Computed values

As₄Cr₃Ru in P2/m, monoclinic / PET-OMat-S (machine-learned potential) / K0: 108 GPa
NbO in Pm-3m / PET-OMat-S (machine-learned potential) / K0: 241 GPa
B2 WMo in Pm-3m, started as P4/mmm / PET-OMat-S (machine-learned potential) / K0: 273 GPa
ordered CuCl₀.₅I₀.₅ in P4mm, tetragonal / MACE-MPA-0+D3(BJ) (machine-learned potential) / K0: 30 GPa
Ge5C3 in P-43m / GGA-PBE / K0: 121 GPa
ordered TiTa₀.₅Nb₀.₅B₄ in Pmmm, orthorhombic / PET-OMat-S (machine-learned potential) / K0: 267 GPa
CoF2 in P42/mnm, on the lattice of MnF2 / GGA-PBEsol / K0: 57 GPa; vs expt.: unstrained CoF2 (P42/mnm): bulk modulus = 108.7 GPa
cubic aluminum nitride in F4̄3m, cubic / DFT-LDA / K0: 211 GPa; vs expt.: AlN (wurtzite, P63mc): bulk modulus = 208 GPa (powder, high-pressure XRD)
PbWO5 in Pm / MACE-MPA-0 (machine-learned potential) / K0: 84 GPa
Ge₂NiPt₃Si₂ in Pm, monoclinic / PET-OMat-S (machine-learned potential) / K0: 154 GPa
AgAuSn₈ in C222, orthorhombic / PET-OMat-S (machine-learned potential) / K0: 49 GPa
AlO₆Y₃ in R3, rhombohedral / r²SCAN / K0: 155 GPa
Ir₃O₈Ru in Cmmm, orthorhombic / PET-OMat-S (machine-learned potential) / K0: 267 GPa
ordered In₀.₇₅Ga₀.₂₅N in P4̄3m, cubic / PET-OMat-S (machine-learned potential) / K0: 128 GPa
AsO₈PY₂ in I4̄2d, tetragonal / MACE-MPA-0 (machine-learned potential) / K0: 71 GPa
C₃HfNbTa in P3m1, trigonal / MACE-MPA-0 (machine-learned potential) / K0: 331 GPa